Calculated properties

Experimentally, Bi (R-3m) has a longitudinal speed of sound of 2.18 km/s (plate (bulk) velocity), a transverse speed of sound of 1.1 km/s (polycrystal, 293 K) and a Debye temperature of 119 K (0 K). According to revPBE+D3, rhombohedral bismuth (R-3m) has a speed of sound for longitudinal waves of 2.64 km/s, a transverse sound velocity of 1.45 km/s and a Debye temperature of 142 K.

When ZnAl2O4 (Fd-3m) is measured, the refractive index is 1.82 (gahnite, single crystal, at 589 nm). At the r2SCAN with independent particles and HSE06's gap, at long wavelengths level, ZnAl2O4 spinel (Fd-3m) (on the r2SCAN structure) shows a refractive index n of 1.74 and a birefringence of 0.000.

In experiments on HoN (Fm-3m), the smallest direct gap is 1.48 eV (film, optical spectroscopy). According to PBEsol with Hubbard-I f levels, B1 holmium nitride (at the r2SCAN geometry) has a calculated band gap of 0.00 eV.

At the PBE0 level, ZnMoO4 (P-1) shows an a-axis length of 6.981 Å, a unit cell dimension b of 8.386 Å, a c of 9.779 Å, an α of 97.21 degrees, a lattice parameter β of 106.67 degrees and a γ of 101.93 degrees.

Experiment gives PtS2 (P-3m1) a cohesive energy of 4.25 eV per atom (heats of formation). According to DFT (r2SCAN), 1T-platinum disulfide has a cohesion energy of 4.31 eV per atom.

Experiment gives Fe2TiO4 (spinel, Fd-3m) a bulk modulus of 121 GPa. At the DFT-PBE level, inverse spinel iron orthotitanate (Imma) shows a bulk modulus K of 160 GPa.

Measurements on BeI2 (I41/acd) find a = 12.19, c = 21.325 Å (diffraction). According to r2SCAN+D3, β-beryllium iodide has an a-axis length of 12.249 Å and a c of 21.326 Å.

As measured, Ta (Im-3m) has a longitudinal speed of sound of 4162 m/s, or 4.162 km/s (isotropic, derived from tabulated elastic moduli), a transverse speed of sound of 2 km/s (293 K) and a Debye temperature of 256 K (polycrystal, calorimetric, T^3 term of normal-state heat capacity in 3 T). At the BLYP level, bcc tantalum shows a speed of sound for longitudinal waves of 3.96 km/s, a transverse sound velocity of 1.78 km/s and a Debye temperature of 224 K.

Experimentally, AlAs (F-43m) has a static permittivity of 10.1 (zincblende, 300 K). According to r2SCAN0, B3 aluminum arsenide has a total (electronic + ionic) dielectric constant of 9.5.

As measured, Al (Fm-3m) has a longitudinal speed of sound of 6300 m/s (mean value), a transverse speed of sound of 3.13 km/s (fcc, resonant ultrasound spectroscopy) and a Debye temperature of 395 K (from electrical resistivity). At the vdW-DF3-opt2 level, aluminum (Fm-3m) shows a speed of sound for longitudinal waves of 6.47 km/s, a transverse sound velocity of 3.22 km/s and a Debye temperature of 423 K.

In experiments on Ba3Zr2S7 (P42/mnm), a = 7.071, c = 25.418 Å (n=2 Ruddlesden-Popper, tetragonal, single crystal, 100 K, single-crystal X-ray diffraction). According to DFT (r2SCAN), Ruddlesden-Popper Ba3Zr2S7 (P4_2/mnm) has an a-axis length of 7.126 Å and a c of 25.462 Å.

At the r2SCANh level, PtSe2 (P-3m1) (remark: without LO-TO splitting) shows a highest phonon wavenumber at q = 0 (without LO–TO splitting) of 237 1/cm.

Measurements on CaCO3 (R-3c) find a refractive index of 1.63 (powder, filler pigment) and a size of the birefringence of 0.167 (calcite). At the revPBE+D3 level, calcite calcium carbonate (remark: of the electrons alone, at long wavelengths) shows a refractive index n of 1.65 and a birefringence of 0.190.

Measurements on WSe2 (P63/mmc) find a band gap of 1.2 eV (indirect). At the HSE06+D3 level, 2H-tungsten diselenide shows a calculated band gap of 1.21 eV.

As measured, LiF (Fm-3m) has a volume of 8.17 Å³/atom (diffraction). At the rev-vdW-DF2 level, LiF (Fm-3m) shows a volume per atom of 8.2 Å³ per atom.

Experiment gives OsSi (P213) a formation enthalpy of -65.2 kJ/mol (298 K). According to BEEF-vdW, with its ensemble's spread, FeSi-type OsSi (P213) has an E_f of -0.34 eV per atom.

Experimentally, SrTe (Fm-3m) has a smallest direct gap of 3.6 eV (optical spectroscopy). According to HSE06 with spin-orbit coupling, B1 strontium telluride (at the r2SCAN+rVV10 geometry) has a calculated direct gap Eg^dir of 3.00 eV.

At the vdW-DF3-opt2 level, CoP (Pnma) shows an elastic stiffness constant C33 of 328 GPa, an elastic stiffness constant C44 of 117 GPa and an elastic stiffness constant C66 of 121 GPa.

When Cs2TeI6 (Fm-3m) is measured, a = 11.7 Å. According to r2SCAN0, vacancy-ordered double perovskite cesium tellurium iodide has an a-axis length of 11.856 Å.

Experimentally, V3Ir (Pm-3n) has a Debye temperature of 460 K (calorimetric, specific heat). According to r2SCAN+D4, A15 V3Ir (Pm-3n) has a speed of sound for longitudinal waves of 6.43 km/s, a transverse sound velocity of 3.57 km/s and a Debye temperature of 497 K.

In the lab, YCl3 (C2/m) shows a = 6.92, b = 11.94, c = 6.44 Å (diffraction, on the paper's own axes). At the vdW-DF2 level, yttrium chloride (C2/m) shows an a-axis length of 7.030 Å, a unit cell dimension b of 12.058 Å, a c of 6.460 Å and a lattice parameter β of 111.36 degrees.

According to HSEsol, antifluorite potassium selenide has a calculated direct gap Eg^dir of 3.13 eV.

When AgBr (phase not stated) is measured, the smallest direct gap is 4.44 eV (4.2 K, exciton peak plus binding energy, optical absorption). At the SCAN level, bromargyrite (silver bromide) shows a calculated direct gap Eg^dir of 3.15 eV.

At the r2SCAN+rVV10 level, Cs2ZnGe3Te8 (P2_12_12_1) shows an E_f of -0.49 eV per atom.